PET-MAD-S 1.6 (machine-learned potential) predicts that ordered Si0.5Ge0.5 [P-6m2] (biaxially strained by +1.5% in the (10-10) plane) (remark: without LO-TO splitting) has a highest phonon wavenumber at q = 0 (without LO–TO splitting) of 450 cm^-1. Experimentally, Si0.5Ge0.5 (diamond-type random alloy, Fd-3m) has a highest zone-centre phonon of 490 cm⁻¹ (film, 300 K, Raman scattering).
MACE-MPA-0 (machine-learned potential) predicts that In4AlN2As3 [Cm] (remark: doubtful; without LO-TO splitting) has a highest phonon wavenumber at q = 0 (without LO–TO splitting) of 666 cm^-1.
GGA-PBEsol predicts that Ca2Pd4As3Sb [P-4m2] (remark: without LO-TO splitting) has a highest phonon wavenumber at q = 0 (without LO–TO splitting) of 243 cm^-1.
SevenNet-l3i5 (machine-learned potential) predicts that RuNi6Cu5 [Immm] (remark: without LO-TO splitting) has a highest phonon wavenumber at q = 0 (without LO–TO splitting) of 270 cm^-1.
PET-OMat-S (machine-learned potential) gives Sr2Pt6Si [C2/m] (remark: without LO-TO splitting) a highest phonon wavenumber at q = 0 (without LO–TO splitting) of 354 cm^-1.
PET-OMat-S (machine-learned potential) gives TiRhAgAl [I-4m2] (remark: without LO-TO splitting) a highest phonon wavenumber at q = 0 (without LO–TO splitting) of 309 cm^-1.
PET-OMat-S (machine-learned potential) gives Ga2AlAs3 [I-4m2] (biaxially strained by +1.2% in the (001) plane) (remark: without LO-TO splitting) a highest phonon wavenumber at q = 0 (without LO–TO splitting) of 357 cm^-1.
PET-OMat-S (machine-learned potential) gives Na3PuO4 [Fmmm] (+3.6% biaxial strain in (001), no Poisson relaxation) (remark: without LO-TO splitting) a highest phonon wavenumber at q = 0 (without LO–TO splitting) of 588 cm^-1.
SevenNet-0 (machine-learned potential) gives BaCdSbF [P4/nmm] (remark: without LO-TO splitting) a highest phonon wavenumber at q = 0 (without LO–TO splitting) of 219 cm^-1.
r²SCAN gives scandium iodide (ScI3) [P63/m] (remark: without LO-TO splitting) a highest phonon wavenumber at q = 0 (without LO–TO splitting) of 238 cm^-1.
PET-OMat-S+D3(BJ) (machine-learned potential) predicts that C14H4Te12 [P21] (remark: without LO-TO splitting) has a highest phonon wavenumber at q = 0 (without LO–TO splitting) of 3075 cm^-1.
PET-MAD-S 1.6 (machine-learned potential) predicts that Ag2MgZrSeS3 [Pm] (remark: without LO-TO splitting) has a highest phonon wavenumber at q = 0 (without LO–TO splitting) of 358 cm^-1.